Simulation summary

When orthorhombic Ti$_3$In (Imm2) is calculated with DFT (PBEsol), the calculated band gap E$_g$ is 0.0 eV.
When monoclinic ZrPtS$_4$ (P2/m) is calculated with HSE06@PBE, the calculated band gap E$_g$ is 1.4 eV.
When the monoclinic ZrO$_2$ (001) surface (5.2 Å film) is calculated with PBE0@PBE, the calculated band gap E$_g$ is 6.6 eV. Experimentally, bulk ZrO2 (monoclinic, P21/c) has a band gap of 5.83 eV (direct).
When Cs2GeF6 (Fm-3m) is calculated with HSE06@PBE, the calculated band gap E$_g$ is 8.3 eV.
We ran HSE06@PBE on the cubic SnOS (001) surface (P2$_1$3) (8.6 Å film) and found that its calculated band gap E$_g$ is 1.6 eV.
When the tetragonal Na$_4$SnS$_4$ (001) surface (P$\bar{4}$2$_1$c) (14.0 Å film) is calculated with HSE06@PBE, the calculated band gap E$_g$ is 3.0 eV. In the lab, bulk Na4SnS4 (tetragonal, second modification) shows a band gap of 3.25 eV.
When the (110) surface of Mg3Zn2O5 (I4/mmm) (4.2 Å film) is calculated with B3LYP, the calculated band gap E$_g$ is 4.0 eV.
When the monoclinic Y$_2$HfSiO$_7$ (010) surface (Cm) (9.2 Å film) is calculated with HSE06@PBE, the calculated band gap E$_g$ is 5.5 eV.
We ran HSE03 on tetragonal Th$_4$O$_4$Se$_3$S (I4mm) and found that its calculated band gap E$_g$ is 1.5 eV.
We ran HSE06@PBE on the trigonal Al$_2$CS (11$\bar{2}$0) surface (P3m1) (3.4 Å film) and found that its calculated band gap E$_g$ is 2.7 eV.
When trigonal SrBi$_2$O$_6$ (P$\bar{3}$1m) is calculated with HSEsol, the calculated band gap E$_g$ is 2.7 eV. As measured, it has an optical gap of 2.0 eV (diffuse reflectance).
We ran DFT (PBEsol) on the (010) surface of Nb3CN2 (Immm) (6.6 Å film) and found that its calculated band gap E$_g$ is 0.0 eV.
When the cubic Ru$_2$FeSn (110) surface (Fm$\bar{3}$m) (4.3 Å film) is calculated with DFT (PBEsol), the calculated band gap E$_g$ is 0.0 eV.
When triclinic SnGeSi$_2$O$_8$ (P$\bar{1}$) is calculated with DFT (PBE), the calculated band gap E$_g$ is 1.9 eV.
When a (010)-oriented slab of TaMo (about 9 Å thick ({110} on the underlying cubic axes), with Ti for the outermost Ta) is calculated with DFT (PBEsol), the calculated band gap E$_g$ is 0.0 eV.
We ran DFT (PBEsol) on the tetragonal RuCuAl$_2$ (110) surface (P4/mmm) (4.3 Å film) and found that its calculated band gap E$_g$ is 0.0 eV.
When an atomically thin sheet of monoclinic WMoTe$_4$ (C2/m) (1 layer) is calculated with HSE06@PBE, the calculated band gap E$_g$ is 1.6 eV.
We ran HSE06@PBE on the cubic Cs$_2$PtH$_6$ (110) surface (Fm$\bar{3}$m) (12.5 Å film) and found that its calculated band gap E$_g$ is 4.7 eV.
When the NiAs-type VP (10$\bar{1}$0) surface (P6$_3$/mmc) (10.7 Å film) is calculated with r2SCAN meta-GGA, the calculated band gap E$_g$ is 0.0 eV.
When the (100) surface of MgZn2Te3 (Imm2) (10.9 Å film) is calculated with WC, the calculated band gap E$_g$ is 1.9 eV.
We ran HSE06+D3(BJ) on monoclinic Al$_4$GaP$_3$As$_2$ (Cm) and found that its calculated band gap E$_g$ is 2.0 eV.
When cubic Cs$_2$CdHgBr$_6$ (Fm$\bar{3}$m) is calculated with DFT (PBE), the calculated band gap E$_g$ is 0.0 eV.
We ran DFT (PBE) on chalcopyrite CuGaS$_2$ and found that its calculated band gap E$_g$ is 0.9 eV. In experiments on it, the band gap is 2.4 eV (chalcopyrite, 300 K).
When rhombohedral SnGe$_3$ (R3m) is calculated with PBE+D3, the calculated band gap E$_g$ is 0.0 eV.
When an atomically thin sheet of trigonal WSSe (P3m1) (3 layers) is calculated with HSE06@PBE, the calculated band gap E$_g$ is 1.0 eV. Experimentally, WSSe (P3m1) has an optical gap of 1.9 eV (film, 1 layer, 0 K, photoluminescence).
When the (11-20) surface of TiRh (P-6m2) (10.0 Å film) is calculated with DFT (PBEsol), the calculated band gap E$_g$ is 0.0 eV. Experiment gives bulk TiRh (phase not stated) a band gap of 0 eV (a metal, no gap).
We ran HSE06 hybrid DFT on trigonal Sr$_2$H$_3$I (P$\bar{3}$m1) and found that its calculated band gap E$_g$ is 3.0 eV.
When the hexagonal Au$_2$InGa$_2$ (0001) surface (P6$_3$/mmc) (19.7 Å film) is calculated with DFT (PBE), the calculated band gap E$_g$ is 0.0 eV.
We ran HSE06 hybrid DFT on orthorhombic Tl$_4$Se$_3$S (Fmm2) and found that its calculated band gap E$_g$ is 0.8 eV.
When a sheet of Mo2Te3Se is calculated with HSE06 hybrid DFT, the calculated band gap E$_g$ is 0.0 eV.
When the (11-20) surface of Ge2Sn (P-3m1) (4.3 Å film, hydrogen-capped) is calculated with r2SCAN meta-GGA, the calculated band gap E$_g$ is 1.8 eV.
We ran PBE+D3(BJ) on the rhombohedral In$_3$Al$_2$AsSb$_4$ (11$\bar{2}$0) surface (R3m) (4.4 Å film) and found that its calculated band gap E$_g$ is 1.3 eV.